TiCr2 [Fd-3m], -1.5% biaxial strain in the (001) plane
functional: HSE
frequency of the lowest Γ-point optical mode (negative values denote imaginary frequencies): 241.1 1/cm

rhombohedral TcAgF6 [R-3, no. 148]
functional: MACE-MPA-0 (machine-learned potential)
mean atomic volume: 17.2 Å3/atom

alpha-oxygen (O)
functional: rVV10
remark: without LO-TO splitting
highest phonon wavenumber at q = 0 (without LO–TO splitting): 1495 1/cm

tetragonal CoNi2Ru [I4/mmm, no. 139]
functional: r²SCAN
calculated density: 10.36 g/cm3
mean NN distance: 2.482 Å
unit cell dimension a: 3.530 Å
unit-cell parameter c: 14.27 Å
average distance d_avg from Ni to the 12 nearest atoms: 2.513 Å
average distance d_avg from Ru to the 12 nearest atoms: 2.506 Å

Ti3Pt [Pm-3n], -1% biaxial strain in the (111) plane
functional: DFT-LDA
mean atomic volume: 14.9 Å3/atom
experiment: unstrained Ti3Pt (Pm-3n): volume = 15.91 Å³/atom (diffraction)

rhombohedral Li3CuCl4 [R3m, no. 160]
functional: r²SCAN+SOC
effective mass of electrons: 0.47 mₑ

monoclinic Zr2CoSi2 [C2/m, no. 12], [010] axis strained uniaxially by +0.8%
functional: r²SCAN+rVV10
mean atomic volume: 15.8 Å3/atom

orthorhombic ZrPdAl [Imma, no. 74]
functional: optB88-vdW
calculated band gap: 0.00 eV

cubic Sc5AuS8 [F-43m, no. 216]
functional: r²SCAN
directionally averaged hole effective mass (harmonic mean): 0.788 mₑ

CaGa2TiO6 [R3]
functional: evGW@r²SCAN
calculated band gap: 6.37 eV

cubic Au2As [Fm-3m, no. 225]
functional: HSE12
density of states within about 0.2 eV of the Fermi energy: 0.269 states/eV per atom
mean Fermi velocity ⟨v_F⟩: 10.78 10⁵ m/s

BaCuAs2 [Cmcm]
functional: MVS
calculated band gap: 0.00 eV